First-principles data

La2ZrS5 in Pnma / r2SCAN / lattice constant a 11.599 Å / cell parameter along the b axis 8.224 Å / c-axis lattice parameter 7.445 Å [expt.: a = 11.478, b = 8.201, c = 7.38 Å (100 K, diffraction, on the paper's own axes)]
Sr-åkermanite (Sr2MgSi2O7) in P-421m / vdW-DF-cx / lattice constant a 8.024 Å / c-axis lattice parameter 5.158 Å [expt.: a = 8.011, c = 5.164 Å (295 K, powder XRD)]
Rh2TiSn in I4/mmm / r²SCAN0 / lattice constant a 4.093 Å / c-axis lattice parameter 7.233 Å
B33 HfPt in Cmcm / r²SCAN+D3 / lattice constant a 3.358 Å / cell parameter along the b axis 10.280 Å / c-axis lattice parameter 4.268 Å
Sc5Ge3 in P6_3/mcm / RPBE / lattice constant a 8.036 Å / c-axis lattice parameter 5.971 Å [expt.: a = 7.939, c = 5.883 Å (Mn5Si3 type, x-ray diffraction)]
PrLuSe3 in Cmcm / MS2 / lattice constant a 4.013 Å / cell parameter along the b axis 13.014 Å / c-axis lattice parameter 9.916 Å [expt.: a = 4.005, b = 12.996, c = 9.865 Å (single crystal, 193 K, single-crystal X-ray diffraction, on the paper's own axes)]
sillenite-type Bi12TiO20 / B3LYP / lattice constant a 10.423 Å [expt.: a = 10.174 Å (sillenite, single crystal)]
ZrGeTe4 in Cmc2_1 / vdW-DF2 / lattice constant a 4.176 Å / cell parameter along the b axis 17.258 Å / c-axis lattice parameter 11.609 Å [expt.: a = 3.986, b = 15.95, c = 11.021 Å (orthorhombic layered, single crystal XRD, on the paper's own axes)]
UAs2 in P4/nmm / BLYP / lattice constant a 4.072 Å / c-axis lattice parameter 8.376 Å [expt.: a = 3.954, c = 8.116 Å (Cu2Sb type (C38), X-ray powder diffraction)]
NdGaO3 in Pnma / r²SCAN0 / lattice constant a 5.477 Å / cell parameter along the b axis 7.668 Å / c-axis lattice parameter 5.403 Å [expt.: a = 5.498 Å (295 K, X-ray Bond method, on the paper's own axes)]
cubic GaMo4S8 / r²SCAN0 / lattice constant a 9.737 Å [expt.: a = 9.74 Å (diffraction)]
monoclinic GaTe / revPBE (remark: it relaxed far from the starting structure) / lattice constant a 23.495 Å / cell parameter along the b axis 4.178 Å / c-axis lattice parameter 13.050 Å / lattice angle β 121.79 deg [expt.: a = 17.404, b = 4.077, c = 10.456 Å (on the paper's own axes)]